DFT results

| compound | symmetry | case | experiment | functional | result |
|---|---|---|---|---|---|
| delta′-niobium nitride | - | (0001) biaxial strain, ε = +2.4% | unstrained NbN (P63/mmc): volume 10.55 Å³/atom (diffraction) | r2SCAN | volume 11.0 Å³ per atom |
| zinc blende silicon carbide | - | uniaxial strain ∥ [110]: +2% | unstrained SiC (3C, F-43m): hole mass 0.45 m_e | PBE | hole mass (harmonic mean over directions) 0.492 m_e |
| Mo2AsP | P-6m2 | on the lattice of Ta2AsP | - | PBEsol | density of states within about 0.2 eV of the Fermi level 0.487 states/eV per atom; mean Fermi velocity 5.242 10⁵ m/s; Drude plasma energy (mean over directions) 4.940 eV; Drude plasma energy (in the basal plane) 4.548 eV; Drude plasma energy (along c) 5.644 eV; resistivity times mean free path, ρλ (mean over directions) 11.74 10⁻¹⁶ Ω m² |
| rock salt strontium telluride | Fm-3m | - | bulk modulus 40 GPa (powder, high-pressure X-ray diffraction) | PBEsol | bulk modulus 36 GPa |
| CrB-type niobium monoboride | Cmcm | - | volume 11.39 Å³/atom (diffraction) | PBEsol | volume 11.2 Å³ per atom |
| tetragonal AlBP2 | P-4m2 | +2% strain along [100], no Poisson relaxation | - | PBE0 | calculated smallest direct gap 2.111 eV |
| hexagonal MoTiSiC | P63mc | at the lattice parameters of TiMoAlC | - | PBE | density of states within about 0.2 eV of the Fermi level 0.575 states/eV per atom |
| hexagonal SnKP | P63mc | - | - | PET-OMAD-S (machine-learned potential) | bulk modulus 30 GPa |